r2SCAN+D3(BJ)-ATM run on orthorhombic Cs₂SnBrI₃ [Immm] finished: lowest optical phonon frequency at Γ (imaginary shown as negative) = 21.04 cm-1
DFT-PBEsol run on monoclinic Cs₂SrMg₂S₄ [C2/m], +0.8% biaxial strain parallel to (001) finished: lowest optical phonon frequency at Γ (imaginary shown as negative) = 38.10 cm-1
MACE-MPA-0 (machine-learned potential) run on rhombohedral KAl₂NbO₆ [R3] finished: lowest optical phonon frequency at Γ (imaginary shown as negative) = 166.7 cm-1
PET-OMAD-S (machine-learned potential) run on trigonal LaInSi₂ [P3̄m1], biaxially strained by -4.5% in the (112̄0) plane, cell otherwise fixed finished: lowest optical phonon frequency at Γ (imaginary shown as negative) = 60.22 cm-1
DFT-PBEsol run on zinc-blende cadmium(II) telluride [F4̄3m], uniaxial [001] strain of +3% finished: lowest optical phonon frequency at Γ (imaginary shown as negative) = 138.9 cm-1, κl,avg (300 K) = 6.683 W/(m·K), κ_lat ⊥ c at 300 K = 6.538 W/(m·K), c-axis phonon thermal conductivity κph at T = 300 K = 6.972 W/(m·K), lattice thermal conductivity (κxx + κyy + κzz)/3 at 300 K with one isotope per element = 6.843 W/(m·K) [experiment: unstrained CdTe (F-43m): thermal conductivity = 7.5 W/(m K) (300 K); unstrained CdTe (sphalerite, F-43m): thermal conductivity = 5.85 W/(m K) (300 K); unstrained CdTe (zincblende, F-43m): thermal conductivity = 0.06 W/(cm K)]
SevenNet-l3i5 (machine-learned potential) run on tetragonal Fe₂RuCd₃ [P4/mmm] (remark: doubtful: it relaxed to a cell whose proportions differ from the given one's by over 8%) finished: lowest optical phonon frequency at Γ (imaginary shown as negative) = -51.84 cm-1
DFT-PBEsol run on monoclinic AgZnInS₃ [Cm], lattice fixed to that of AgCdInS₃ finished: lowest optical phonon frequency at Γ (imaginary shown as negative) = 46.82 cm-1
MACE-MPA-0 (machine-learned potential) run on Ag2InAlS2Se2 [P1] finished: lowest optical phonon frequency at Γ (imaginary shown as negative) = 31.91 cm-1
DFT-r2SCAN run on monoclinic Be₂ZnCdS₄ [Pc] finished: lowest optical phonon frequency at Γ (imaginary shown as negative) = 67.24 cm-1
DFT-PBEsol run on rhombohedral Ir₄NiSi₂ [R3̄m], +1.5% biaxial strain parallel to (0001) finished: lowest optical phonon frequency at Γ (imaginary shown as negative) = 108.1 cm-1
HISS run on tetragonal TaTi₂Mo₅ [I4/mmm] finished: lowest optical phonon frequency at Γ (imaginary shown as negative) = 114.5 cm-1
DFT-PBEsol run on BaRhAsO6 [P312] finished: lowest optical phonon frequency at Γ (imaginary shown as negative) = 89.97 cm-1
LDA+SOC run on cubic Fr₂NaAlF₆ [Fm3̄m] finished: lowest optical phonon frequency at Γ (imaginary shown as negative) = 70.31 cm-1
DFT-PBEsol run on rhombohedral lead hafnium oxide [R3m], 5 GPa finished: lowest optical phonon frequency at Γ (imaginary shown as negative) = 66.42 cm-1
PET-OMAD-S (machine-learned potential) run on rhombohedral Ga₃Al₂N₄P [R3m], biaxially strained by +1% in the (101̄0) plane, cell otherwise fixed finished: lowest optical phonon frequency at Γ (imaginary shown as negative) = 72.17 cm-1
DFT-PBEsol run on LiZrIrNi [F-43m] finished: lowest optical phonon frequency at Γ (imaginary shown as negative) = 144.0 cm-1
DFT-r2SCAN run on rhombohedral BaPdLi₂ [R3̄m] finished: lowest optical phonon frequency at Γ (imaginary shown as negative) = -34.36 cm-1
DFT-PBEsol run on monoclinic AlInSe₂ [Cm] (remark: doubtful: it relaxed to a cell whose proportions differ from the given one's by over 8%) finished: lowest optical phonon frequency at Γ (imaginary shown as negative) = 44.09 cm-1
DFT-PBEsol run on trigonal MoHf₂C₃ [P3m1] finished: lowest optical phonon frequency at Γ (imaginary shown as negative) = 55.29 cm-1
DFT-r2SCAN run on monoclinic Li₂ZnSiS₂Te₂ [C2] finished: lowest optical phonon frequency at Γ (imaginary shown as negative) = 72.63 cm-1
DFT-r2SCAN run on Heusler MnCo₂Sb [Fm3̄m] finished: lowest optical phonon frequency at Γ (imaginary shown as negative) = 198.1 cm-1
DFT-r2SCAN run on FeRh4Ge3 [P4/mmm] finished: lowest optical phonon frequency at Γ (imaginary shown as negative) = 42.71 cm-1
SevenNet-l3i5 (machine-learned potential) run on trigonal GaAl₅NAs₅ [P3m1] finished: lowest optical phonon frequency at Γ (imaginary shown as negative) = -235.6 cm-1
DFT-r2SCAN run on η-Ti₃N₂ [R3̄m] finished: lowest optical phonon frequency at Γ (imaginary shown as negative) = 154.3 cm-1
DFT-HSE06 run on trigonal niobium hemicarbide [P3̄m1], biaxially strained by +2.4% in the (101̄0) plane, cell otherwise fixed finished: lowest optical phonon frequency at Γ (imaginary shown as negative) = 141.0 cm-1
PET-OMAD-S (machine-learned potential) run on monoclinic HgCd₂STe₂ [Cm] finished: lowest optical phonon frequency at Γ (imaginary shown as negative) = 22.73 cm-1
HSEsol run on tetragonal LaAuZnGa₂ [I4̄m2], lattice fixed to that of LaCuZnGa₂ finished: lowest optical phonon frequency at Γ (imaginary shown as negative) = 48.48 cm-1
HSE06+D3(BJ) run on trigonal ZrTaSnS₆ [P3m1] finished: lowest optical phonon frequency at Γ (imaginary shown as negative) = 29.41 cm-1
DFT-HSE06 run on Al2SiTe [I-42d] finished: lowest optical phonon frequency at Γ (imaginary shown as negative) = 80.12 cm-1
DFT-HSE06 run on cubic Ba₄Au₄BiSb₃ [P4̄3m] finished: lowest optical phonon frequency at Γ (imaginary shown as negative) = -32.45 cm-1
PET-OMat-S+D3(BJ) (machine-learned potential) run on CsBaP [P4/nmm] finished: lowest optical phonon frequency at Γ (imaginary shown as negative) = 38.56 cm-1
CHGNet 0.3.0+D3(BJ) (machine-learned potential) run on Cs2SeI4 [I4/mmm], -1.2% biaxial strain in the (001) plane finished: lowest optical phonon frequency at Γ (imaginary shown as negative) = -30.46 cm-1